crystal; symmetry; system; theory; remark; result; observed
Ba2Sr2Co3F14; P-62m, no. 189; -; r2SCAN; -; largest spin moment on one atom 2.730 μB; -
cubic CaZrO3; -; -; PBEsol; -; electron effective mass 0.50 m_e; -
NbAs; I4_1md, no. 109; uniaxial [100] strain of +3%; r2SCAN; -; lowest optical phonon at the zone centre (negative if imaginary) 144.1 cm⁻¹; -
ordered SrZr0.5Ti0.5O3; I4/m, no. 87; (100) in-plane biaxial strain of +0.75%; PBEsol; -; "lattice constant c 8.145 Å; density 5.290 g/cm³; mean distance to the nearest neighbour 2.105 Å; shortest distance from Zr to its first shell of neighbours 2.080 Å; longest distance from Zr to its first shell of neighbours 2.091 Å; strain normal to the (100) plane -0.556 %"; -
LuInAl2As4; P4/mmm; -; PET-OMAD-S (machine-learned potential); -; formation energy -0.36 eV/atom; -
Mg5ZnS6; C2/m, no. 12; uniaxial [100] strain of +2%; r2SCAN; -; "longest distance from S to its first shell of neighbours 2.627 Å; mean transverse strain -0.426 %"; -
Na4TiP2O9; Cmme; +6.75% shear strain between [010] and [100]; PBE0+D3(BJ)-ATM; doubtful: the step to a band edge, which was taken from another method's bands, may not hold here; calculated band gap 5.34 eV; -
ordered Ni3Ge0.5Si0.5; P4/mmm, no. 123; (001) in-plane biaxial strain of -3.6%; r2SCAN; -; calculated band gap 0.00 eV; -
Heusler FeCo2In; Fm-3m; +2% uniaxial strain along [111]; RPBE; -; "mean Fermi velocity 5.488 10⁵ m/s; largest spin moment on one atom 2.810 μB"; -
Co2NiAgAl4; Pmmm, no. 47; uniaxial [100] strain of -1.5%; PBEsol; -; "longest distance from Al to its first shell of neighbours 3.036 Å; mean transverse strain 0.618 %"; -
Ba3In2O6; I4/mmm, no. 139; -; LDA; doubtful: it includes the strain energy of another functional's geometry; formation energy -2.48 eV/atom; -
Ta2RuN3; P-6, no. 174; -; revPBE; -; calculated band gap 0.00 eV; -
ordered Hf0.5Zr0.5O2; P-4m2, no. 115; P = 16 GPa; HSE06@PBE; -; calculated band gap 6.17 eV; -
MgCoVO4; Pnma, no. 62; -; PBE+U; -; largest spin moment on one atom 2.670 μB; -
ordered Al0.5In0.5P0.5As0.5; R3m, no. 160; -; PBE; -; "lattice constant a 4.135 Å; lattice constant c 20.20 Å; density 4.125 g/cm³; mean distance to the nearest neighbour 2.453 Å; shortest distance from In to its first shell of neighbours 2.555 Å; longest distance from In to its first shell of neighbours 2.670 Å"; -
calomel (HgCl); -; (100) in-plane biaxial strain of +1%; HSE06@PBE; -; calculated smallest direct gap 3.690 eV; -
Cs2K2Co3O5; P-1, no. 2; -; r2SCAN; -; magnetic moment 0.00 μB/atom; -
CaCl2-type VO2; -; -; PBEsol; -; formation energy -2.47 eV/atom; V2O4 (P21/c): formation enthalpy -342 kcal/mol (298 K)
GeSc2Se4; -; sheet, +1.5% biaxial strain in its plane; HSE06; doubtful; electron affinity 4.64 eV; -
Mn2FeSb; F-43m, no. 216; -; PBEsol; doubtful; volume 12.8 Å³/atom; -
Sr3Ti2ZrO9; P4/mmm, no. 123; -; PET-MAD-S 1.6 (machine-learned potential); -; volume 12.7 Å³/atom; -
BaSrHf2O6; P4/mmm; -1.6% biaxial strain in the (110) plane; RPBE; -; "energy relative to the unstrained cell 7.264 meV/atom; mean in-plane stress, positive in tension -5.474 GPa"; -
rock-salt NaF; -; -; PBE0; -; calculated band gap 9.18 eV; band gap 11.5 eV
R8 Ge; -; +3% (0001) biaxial strain, out-of-plane dimension fixed; PBE; -; "mean distance to the nearest neighbour 2.541 Å; shortest distance from Ge to its first shell of neighbours 2.526 Å; longest distance from Ge to its first shell of neighbours 2.595 Å"; -